According to r2SCAN, half-Heusler MgAuSn [No. 216] has a volume per atom of 22.2 Å³/atom. When MgAuSn (F-43m) is measured, the volume is 21.95 Å³/atom (diffraction).

According to r2SCAN+rVV10, KTb2AgSe4 [No. 63] has a volume per atom of 26.4 Å³/atom.

At the r2SCAN level, Ca3YSi4 [No. 25] shows a volume per atom of 23.0 Å³/atom.

According to r2SCAN, LaSn6Ru3IrTe6 [No. 148] has a volume per atom of 24.6 Å³/atom.

At the r2SCAN+rVV10 level, yttrium pyrogermanate (Y2Ge2O7) [No. 12] shows a volume per atom of 14.0 Å³/atom. Experiment gives Y2Ge2O7 (P43212) a volume of 13.01 Å³/atom (295 K, diffraction).

According to r2SCAN, Re3B [Pnma] has a volume per atom of 12.4 Å³/atom. In experiments on Re3B (Cmcm), the volume is 12.21 Å³/atom (diffraction).

At the r2SCAN level, CaLu3Sc4Ir8 [No. 221] shows a volume per atom of 17.6 Å³/atom.

At the r2SCAN level, Heusler Ru2HfSn [No. 225] shows a volume per atom of 16.4 Å³/atom.

At the r2SCAN+rVV10 level, Ir2Te5 [P-1] shows a volume per atom of 24.3 Å³/atom.

According to r2SCAN, Ba3SrSc2Ta2O12 [No. 224] has a volume per atom of 13.8 Å³/atom.

At the r2SCAN level, LiPdAg6 [No. 225] shows a volume per atom of 16.6 Å³/atom.

At the r2SCAN level, Ga2Ti2O7 [No. 12] shows a volume per atom of 11.8 Å³/atom.